Calculated properties

- CdZnS2 in No. 160, neutral zinc vacancy (V_Zn), 28-atom cell, μi = μi(pure element): LDA defect formation enthalpy ΔHf 4.02 eV
- TaVN in P4/nmm: PET-OMat-S (machine-learned potential) average volume per atom 11.8 A^3/atom
- Ni3Pt5GeSi3 in No. 6: revTPSS (remark: doubtful: it includes the strain energy of another functional's geometry) formation energy from the elements -0.51 eV/atom
- t-zirconium dioxide, (1 0 1) facet, 5.9 Å thick film: r²SCAN average distance from each atom to its closest neighbor 2.082 Å, slab thickness d between the centres of the outermost atoms 4.537 Å, shortest nearest-neighbor distance 2.039 Å
- selenium in No. 152, neutral monovacancy (V_Se), 27-atom cell, μi = μi(pure element): PBE+D3(BJ) (remark: doubtful: it includes the strain energy of another functional's geometry) defect formation enthalpy ΔHf 1.29 eV
- rutile TiO2 in P42/mnm, F substituting for O, under -1.2% of biaxial strain in the (001) plane, 1 in 16: r²SCAN (remark: doubtful: it includes the strain energy of another functional's geometry) substitution energy E_sub -0.37 eV
- In3GaAlP2As3 in No. 8: PBEsol average volume per atom 24.8 A^3/atom
- cubic perovskite cesium cadmium fluoride in No. 221: PET-MAD-S 1.6 (machine-learned potential) Voigt–Reuss–Hill shear modulus 26.73 GPa, polycrystalline Young's modulus (Hill) 70.14 GPa, elastic stiffness constant C11 106.6 GPa, elastic stiffness constant C12 39.90 GPa, elastic stiffness constant C44 23.05 GPa [measured: shear modulus 28.5 GPa (single crystal), C11 107.8 GPa (elastic wave velocities), C12 40.5 GPa (elastic wave velocities), C44 25 GPa (elastic wave velocities)]
- Hf2Zr3N5 in R-3m: PW91 density of electronic states g(E) within roughly 0.4 eV on either side of the Fermi level 0.318 states/eV per atom
- fcc nickel, substitutional manganese (Mn_Ni), 1 out of 27: PBE lattice parameter a 3.527 Å, average of the 12 shortest interatomic distances from the doping site 2.496 Å, atomic volume change ΔΩ/Ω0 0.633 %
- TaMoSe4 in No. 8, two-dimensional structure, 5-layer slab: LDA calculated energy gap 0.00 eV
- ScInN2 in No. 59, neutral nitrogen vacancy (V_N) (next to 4 In and 2 Sc), 32-atom simulation cell: PBE (remark: doubtful) total spin magnetic moment of the cell 0.119 Bohr magnetons, maximum local spin moment 0.009 Bohr magnetons
- Pb2SeTe in No. 166: LDA lattice parameter a 4.384 Å, c 21.43 Å, mass density 8.671 g/cc, average distance from each atom to its closest neighbor 3.065 Å, shortest nearest-neighbor distance 3.031 Å
- SnGe3 in P63mc, P substituting for Ge (next to 3 Ge and 1 Sn), 1 in 24: r²SCAN lattice parameter a 4.181 Å, c 13.65 Å, average of the 4 shortest interatomic distances from the doping site 2.547 Å, atomic volume change ΔΩ/Ω0 -0.114 %
- Cr3Se4 in No. 12, (0 0 1) facet, 16.8 Å thick film: LDA work function 4.94 eV
- GaAl4As5 in No. 44, (1 0 0) facet, 8.1 Å thick film: r²SCAN calculated Eg (direct) 1.522 eV
- ZnAl in No. 166, (11-20) facet, 7.2 Å thick film: PBE (remark: doubtful: the k-mesh, or the interpolation on it, may be too coarse) density of electronic states g(E) within roughly 0.2 eV on either side of the Fermi level 0.411 states/eV per atom
- SbIn2As3 in No. 187, neutral antimony-on-arsenic antisite defect (Sb_As) (next to 3 In and 3 Sb), 24-atom simulation cell: LDA mean outward displacement of first-shell atoms from the defect site 0.102 Å, largest displacement magnitude among host-lattice atoms 0.125 Å
- Bi2Sb6Se5STe6 in No. 6: r2SCAN+D4 calculated energy gap 0.51 eV
- wurtzite zinc(II) oxide, (10-10) facet, 5.6 Å thick film: PBE+D3+U electron affinity χ 4.36 eV [measured: electron affinity 4.6 eV (single crystal, (10-10) face, sputtered and annealed, extrapolated to time zero after annealing, ARUPS)]
- HfZr2GeO8 in No. 10: PBEsol static k value 27.7
- VSn2PtS8 in No. 3, two-dimensional structure, 1 monolayer: vdW-DF2 electron spin polarization in an energy window around EF 99.76 %, maximum local spin moment 1.036 Bohr magnetons
- indium(III) nitride, (110) slab, thickness ~11 Å, Ga replacing the outermost In atoms: PBE electron affinity χ 5.09 eV
- cristobalite-like germanium diselenide in No. 122, (1 1 0) facet, 12.2 Å thick film: PBE (remark: doubtful: it includes the strain energy of another functional's geometry) surface energy σ 0.41 J/m^2
- vacancy-ordered double perovskite Cs2SnCl6 in Fm-3m, (111) surface, 6.2 Å film: LDA ionization potential (IP) 6.89 eV
- Si4Ge3C in No. 215, aluminum incorporated on the silicon sublattice (Al_Si), 25% Al doping: r²SCAN density of electronic states g(E) within roughly 0.4 eV on either side of the Fermi level 0.253 states/eV per atom
- TaNbW2S8 in No. 25, bismuth incorporated on the sulfur sublattice (Bi_S) (next to 1 Ta and 2 W), 6.25% Bi doping: r²SCAN density of electronic states g(E) within roughly 0.4 eV on either side of the Fermi level 0.355 states/eV per atom
- NiPtGeSi in No. 6: PBEsol (remark: doubtful: it includes the strain energy of another functional's geometry) excess enthalpy over a mechanical mixture of P21/m Ni2GeSi and P21/m Pt2GeSi 12.43 meV per atom
- Y2HfSiO7 in No. 8: MACE-MPA-0 (machine-learned potential) formation energy from the elements -3.50 eV/atom
- GeSiO4 in C2221, (110) surface, 5.0 Å film: r²SCAN calculated Eg (direct) 5.083 eV
- Ge2N2O in No. 9, (0 1 0) facet, 5.4 Å thick film: PBE (remark: doubtful: it includes the strain energy of another functional's geometry) surface energy σ 1.09 J/m^2
- CoCu in No. 187, (11-20) facet, 7.4 Å thick film: PBEsol magnetic moment 0.84 μ_B/atom